DFT results

| Crystal | Symmetry | Case | Functional | Remark | Result | lab value |
|---|---|---|---|---|---|---|
| Mg$_2$AuAg | Fm$\bar{3}$m, No. 225 | - | HSE | - | density of states within about 0.2 eV of the Fermi energy 0.237 states/eV per atom; mean carrier speed at the Fermi energy 14.81 10⁵ m/s | - |
| TiS$_2$ | P4$_2$/mnm, No. 136 | - | DFT-LDA | - | density of states within about 0.2 eV of the Fermi energy 0.154 states/eV per atom | - |
| Y$_3$NbRu$_4$ | P4/mmm, No. 123 | - | DFT-LDA | doubtful | density of states within about 0.2 eV of the Fermi energy 0.436 states/eV per atom | - |
| Pt$_5$Rh | P4/mmm, No. 123 | - | HSEsol | - | density of states within about 0.2 eV of the Fermi energy 1.344 states/eV per atom | - |
| MnAl | Pm$\bar{3}$m, No. 221 | (110)-plane biaxial strain: +1.6% | rSCAN | - | density of states within about 0.2 eV of the Fermi energy 0.468 states/eV per atom; mean carrier speed at the Fermi energy 5.669 10⁵ m/s; electron spin polarization in an energy window around E$_F$ -53.19 %; maximum site-projected spin moment 3.546 Bohr magnetons | unstrained MnAl (τ, P4/mmm): ordered moment = 1.94 μB (for Mn) |
| Ti$_5$Pd | Cmmm, No. 65 | - | r2SCAN+rVV10 | - | density of states within about 0.2 eV of the Fermi energy 1.216 states/eV per atom | - |
| Ti$_2$NbRuAl$_4$ | Pmmm, No. 47 | - | HSE12 | - | density of states within about 0.2 eV of the Fermi energy 0.386 states/eV per atom | - |
| Ta$_3$Ru | Fm$\bar{3}$m, No. 225 | - | GGA-PBEsol | - | density of states within about 0.2 eV of the Fermi energy 0.578 states/eV per atom; mean carrier speed at the Fermi energy 5.268 10⁵ m/s; unscreened plasma energy averaged over polarisation directions 5.867 eV; ρ × λ (directional average) 9.902 10⁻¹⁶ Ω m² | - |
| Ni$_3$In | Pm$\bar{3}$m, No. 221 | - | r²SCAN | - | density of states within about 0.2 eV of the Fermi energy 0.699 states/eV per atom; mean carrier speed at the Fermi energy 2.956 10⁵ m/s; electron spin polarization in an energy window around E$_F$ -64.18 %; maximum site-projected spin moment 0.348 Bohr magnetons | - |
| TaO | R$\bar{3}$m, No. 166 | external pressure of 16 GPa | HISS | - | density of states within about 0.2 eV of the Fermi energy 0.326 states/eV per atom; mean carrier speed at the Fermi energy 10.18 10⁵ m/s | - |
| FeCo$_2$PdN | P4/mmm, No. 123 | - | rVV10 | - | density of states within about 0.2 eV of the Fermi energy 0.902 states/eV per atom; electron spin polarization in an energy window around E$_F$ -64.19 %; maximum site-projected spin moment 2.714 Bohr magnetons | - |
| Sc$_2$PO | R$\bar{3}$m, No. 166 | - | SCAN | - | density of states within about 0.2 eV of the Fermi energy 0.340 states/eV per atom; mean carrier speed at the Fermi energy 5.660 10⁵ m/s | - |
| VCo | Pm$\bar{3}$m, No. 221 | - | rev-vdW-DF2+SOC | - | density of states within about 0.2 eV of the Fermi energy 1.114 states/eV per atom; maximum site-projected spin moment 1.192 Bohr magnetons; maximum absolute m$_{orb}$ over all atomic sites 0.040 Bohr magnetons | - |
| TiMoGe | Pmm2, No. 25 | - | TASK | - | density of states within about 0.2 eV of the Fermi energy 0.409 states/eV per atom | - |
| Y$_2$ZrAl$_6$ | P6/mmm, No. 191 | using the Sc$_2$ZrAl$_6$ cell parameters | MS0 | - | density of states within about 0.2 eV of the Fermi energy 0.288 states/eV per atom | - |
| Ir$_3$In$_2$Al | P4/mmm, No. 123 | (001)-plane biaxial strain: +2.4% | r2SCAN+SOC | - | density of states within about 0.2 eV of the Fermi energy 0.314 states/eV per atom; E$_{strain}$ 12.81 meV atom⁻¹; mean in-plane stress (negative in compression) 5.392 GPa | - |
| NiFeSe2 | P-4m2 | - | rVV10 | not the ground state | density of states within about 0.2 eV of the Fermi energy 0.863 states/eV per atom; mean carrier speed at the Fermi energy 2.353 10⁵ m/s; electron spin polarization in an energy window around E$_F$ 56.57 %; arithmetic mean of the Voigt and Reuss shear moduli 19.86 GPa; aggregate Young's modulus Y (VRH) 50.45 GPa; C11 88.98 GPa | - |
| Sr$_2$N$_2$Cl | C2/c, No. 15 | (001) biaxial strain, ε$_∥$ = -3%, ε$_⊥$ = 0 | r2SCAN+rVV10 | - | density of states within about 0.2 eV of the Fermi energy 0.405 states/eV per atom; E$_{strain}$ 14.80 meV atom⁻¹; mean in-plane stress (negative in compression) -4.439 GPa | - |
| YCr2GeSi | I4mm | - | GGA-PBEsol | not the ground state | density of states within about 0.2 eV of the Fermi energy 0.889 states/eV per atom; electron spin polarization in an energy window around E$_F$ 47.10 %; maximum site-projected spin moment 0.564 Bohr magnetons | - |
| W$_3$Ti | Fm$\bar{3}$m, No. 225 | using the W$_3$Mo cell parameters | GGA-PBEsol | doubtful | density of states within about 0.2 eV of the Fermi energy 0.781 states/eV per atom | - |
| Co2FeSi | Fm-3m | +0.75% biaxial strain in the (001) plane | r²SCAN | - | density of states within about 0.2 eV of the Fermi energy 0.175 states/eV per atom; mean carrier speed at the Fermi energy 9.081 10⁵ m/s; electron spin polarization in an energy window around E$_F$ 63.96 %; maximum site-projected spin moment 3.136 Bohr magnetons; E$_{strain}$ 1.231 meV atom⁻¹; mean in-plane stress (negative in compression) 2.527 GPa | unstrained Co2FeSi (L2_1 full Heusler, Fm-3m): ordered moment = 2.6 μB (for Fe, 300 K, XMCD at L2) |
| Au$_2$Sb | P6$_3$/mmc, No. 194 | - | HSE | - | density of states within about 0.2 eV of the Fermi energy 0.300 states/eV per atom | - |
| Ti$_5$Ir$_3$ | P4/mmm, No. 123 | - | HSE | - | density of states within about 0.2 eV of the Fermi energy 0.281 states/eV per atom | - |
| Hf$_2$GaP | Cmcm, No. 63 | - | HSE | - | density of states within about 0.2 eV of the Fermi energy 0.309 states/eV per atom | - |
| Cu$_2$Ag$_3$ | C2/m, No. 12 | - | GGA-PBEsol | - | density of states within about 0.2 eV of the Fermi energy 0.283 states/eV per atom; arithmetic mean of the Voigt and Reuss shear moduli 27.72 GPa; aggregate Young's modulus Y (VRH) 77.78 GPa; Poisson's ratio (Voigt–Reuss–Hill average) 0.403; aggregate compressional wave velocity V$_P$ 4.079 km/s; S-wave velocity of the polycrystalline material 1.646 km/s | - |
| Zr$_3$TiN$_2$ | Amm2, No. 38 | - | WC | - | density of states within about 0.2 eV of the Fermi energy 0.531 states/eV per atom | - |
| BaAgZnAl$_2$ | Imm2, No. 44 | - | HSE12s+SOC | - | density of states within about 0.2 eV of the Fermi energy 0.563 states/eV per atom | - |
| YLu$_3$Sb$_2$S$_2$ | Cm, No. 8 | - | r²SCAN | - | density of states within about 0.2 eV of the Fermi energy 0.361 states/eV per atom | - |
| MgCdPd$_3$Si | R3m, No. 160 | - | r2SCAN+rVV10 | - | density of states within about 0.2 eV of the Fermi energy 0.195 states/eV per atom | - |
| Ir$_2$Pt | Immm, No. 71 | - | HISS+SOC | - | density of states within about 0.2 eV of the Fermi energy 0.781 states/eV per atom; mean carrier speed at the Fermi energy 5.282 10⁵ m/s | - |
| Pd$_2$AlGa | P4/mmm, No. 123 | - | LDA (VWN) | - | density of states within about 0.2 eV of the Fermi energy 0.351 states/eV per atom; mean carrier speed at the Fermi energy 8.742 10⁵ m/s | - |
| CoCu$_2$In$_2$ | P3m1, No. 156 | external pressure of 16 GPa | DFT-LDA | - | density of states within about 0.2 eV of the Fermi energy 0.633 states/eV per atom; maximum site-projected spin moment 0.000 Bohr magnetons | - |